DFT results

| formula | space group | case | method | transverse acoustic velocity vT in polycrystalline form [km s⁻¹] | Debye temperature from elastic constants [K] | lab value |
|---|---|---|---|---|---|---|
| K4Ag2AsBi | Amm2 | - | PBEsol | 1.499 | 157.0 | - |
| rock-salt CsBr | Fm-3m | - | WC | 1.313 | 121.6 | CsBr (CsCl structure, Pm-3m): transverse speed of sound = 1.393 km/s (polycrystal, derived from elastic constants and density, VRH average); CsBr (CsCl type, Pm-3m): Debye temperature = 130 K (calorimetric) |
| CSi13 | R3 | - | GFN1-xTB (tight binding) | 4.824 | 589.0 | - |
| GaP | R-3m | - | PET-MAD-S 1.6 (machine-learned potential) | 3.507 | 424.1 | GaP (F-43m): transverse speed of sound = 3.75 km/s; GaP (sphalerite, F-43m): Debye temperature = 446 K |
| hawleyite (CdS) | - | - | LDA | 1.879 | 220.3 | CdS (P63mc): transverse speed of sound = 1.76 km/s, Debye temperature = 219 K |
| CuPt-ordered Ga0.5Al0.5As | - | - | AM05 | 3.081 | 357.2 | - |
| Al4PAs3 | Pmm2 | - | r2SCAN | 3.715 | 437.0 | - |
| In2Al2P3As | Pm | - | r²SCAN+rVV10 | 3.146 | 364.8 | - |
| MgCdZn2Te4 | Pm | - | PBEsol | 1.798 | 191.5 | - |
| WNbSi2 | Immm | on the lattice of TiNbSi2 | PBEsol | 2.534 | 345.6 | - |
| Al3PAs2 | P3m1 | - | LDA | 3.653 | 434.6 | - |
| InAl5P6 | P31m | - | PBE | 3.925 | 466.5 | - |
| Na3SI | Pm-3m | - | PBE | 2.141 | 227.2 | - |
| PbSi3C4 | Pmm2 | - | GFN1-xTB (tight binding) | 4.465 | 636.0 | - |
| B3 ZnO | - | - | PBEsol+D3 | 1.790 | 266.9 | ZnO (P63mc): transverse speed of sound = 2.84 km/s (Voigt-Reuss-Hill average of measured elastic constants); ZnO (wurtzite, P63mc): Debye temperature = 400 K (300 K) |
| Sn2Ge2SeS2Te | P1 | - | MACE-MPA-0 (machine-learned potential) | 1.445 | 159.4 | - |
| ordered AlP0.5As0.5 | Pmn21 | - | PBEsol+D3(BJ) | 3.678 | 441.3 | - |
| MgCd2ZnSe4 | P1 | - | PET-OMat-S (machine-learned potential) | 1.954 | 215.9 | - |
| ordered Si0.5Sn0.5 | Fm-3m | - | LDA | 2.160 | 258.8 | - |
| Ga6PAs5 | P3m1 | - | PBEsol | 2.959 | 347.5 | - |
| wurtzite BP | P63mc | - | WC | 7.396 | 1068 | BP (F-43m): Debye temperature = 985 K |
| HfWN2 | Cm | - | PET-OMAD-S (machine-learned potential) | 3.361 | 502.2 | - |
| Nb3HfO8 | Imm2 | - | MACE-MPA-0 (machine-learned potential) | 3.438 | 495.9 | - |
| hexagonal diamond Si | P63/mmc | - | LDA | 5.138 | 625.8 | Si (Fd-3m): transverse speed of sound = 5.84 km/s (approximate), Debye temperature = 645 K (compiled low-temperature limit) |